DFT results

Au (gold) [Im-3m, cubic] | rSCAN | average volume per atom: 17.8 Å^3/atom; vs measured: Au (Fm-3m): volume 16.88 Å³/atom (293 K, diffraction)
Au2SnSb [R-3m], -0.75% biaxial strain in the (11-20) plane | optB88-vdW | average volume per atom: 24.5 Å^3/atom
Ga2Au2TeSe3 [C2, monoclinic] | r2SCAN | average volume per atom: 25.7 Å^3/atom
CH4 (methane) [C2/c, monoclinic], under 2 GPa pressure | r2SCAN+D3(BJ) | average volume per atom: 7.0 Å^3/atom
SrPb2S3 [Immm, orthorhombic] | LDA | average volume per atom: 25.3 Å^3/atom
As2S2Se [R3m] | LDA | average volume per atom: 20.0 Å^3/atom
ZrSiC2 [P3m1, trigonal], biaxially strained by +1.2% in the (0001) plane | PBEsol | average volume per atom: 13.3 Å^3/atom
Li2GeSe3 [Imm2, orthorhombic] | LDA | average volume per atom: 22.3 Å^3/atom
AgBGeO4 [I-4] | MACE-MPA-0 (machine-learned potential) | average volume per atom: 12.5 Å^3/atom
Ni3Ge [P63/mmc, hexagonal], -2.4% strain applied along the [1-100] axis | r2SCAN+rVV10 | average volume per atom: 10.8 Å^3/atom
GaBaH5 [P21, monoclinic] | r2SCAN | average volume per atom: 14.0 Å^3/atom
InCl3 (indium(III) chloride) [R-3, rhombohedral], under 3 GPa pressure | r2SCAN+D3(BJ) | average volume per atom: 23.4 Å^3/atom
CdCN2 [R-3m], -1% biaxial strain in the (0001) plane | r2SCAN+D3(BJ)-ATM | average volume per atom: 12.9 Å^3/atom; vs measured: unstrained CdCN2 (R-3m): volume 13.10 Å³/atom (diffraction)
Zn3MgO4 [Cmmm, orthorhombic] | PET-MAD-S 1.6 (machine-learned potential) | average volume per atom: 9.6 Å^3/atom
CuPt3Mo4 [Cmm2, orthorhombic] | EAM (force field) | average volume per atom: 15.5 Å^3/atom
RhZrTi4 [P4/mmm, tetragonal] | HSE06 | average volume per atom: 17.2 Å^3/atom
Al4PAs3 [P-4m2] | PET-MAD-S 1.6+D3(BJ) (machine-learned potential) | average volume per atom: 22.0 Å^3/atom
Co7Ga [Fm-3m] | HSE06 | average volume per atom: 11.7 Å^3/atom
Hg6S2TeSe3 [P1] | HSE06 | average volume per atom: 29.2 Å^3/atom
Sn5SSe4 [C2/m, monoclinic] | GAM | average volume per atom: 29.8 Å^3/atom
In2CuAsTe2 [I-4m2, tetragonal] | PET-OMAD-S (machine-learned potential) | average volume per atom: 29.3 Å^3/atom
Al2SeS [P2/m, monoclinic] | LDA | average volume per atom: 22.5 Å^3/atom
Fe2CaSi2 [I4/mmm, tetragonal], -2% strain applied along the [100] axis | SCAN+rVV10 | average volume per atom: 15.2 Å^3/atom
Ga3NPAs [P3m1, trigonal], under 15 GPa pressure | r2SCAN | average volume per atom: 15.9 Å^3/atom
BaSO4 (barium sulfate) [I41/amd, tetragonal] | r2SCAN | average volume per atom: 16.1 Å^3/atom; vs measured: BaSO4 (Pnma): volume 14.44 Å³/atom (diffraction)
SrBa2O3 [Immm, orthorhombic] | r2SCAN+D4 | average volume per atom: 19.8 Å^3/atom
YCaPS [R3m, rhombohedral] | PBEsol | average volume per atom: 22.4 Å^3/atom
L21 Fe2MnSi, -0.75% strain applied along the [001] axis | PET-OMat-S (machine-learned potential) | average volume per atom: 10.8 Å^3/atom; vs measured: unstrained Fe2MnSi (Fm-3m): volume 10.92 Å³/atom (diffraction)
KAgH3 [I4/mmm] | PET-MAD-S 1.6 (machine-learned potential) | average volume per atom: 13.4 Å^3/atom
RuCrZrTa [P4mm, tetragonal] | WC | average volume per atom: 15.8 Å^3/atom
Cr6ZnSi [P4/mmm] | r2SCAN (remark: doubtful) | average volume per atom: 13.1 Å^3/atom
MoNbSi4 [P4/mmm, tetragonal] | LDA | average volume per atom: 13.7 Å^3/atom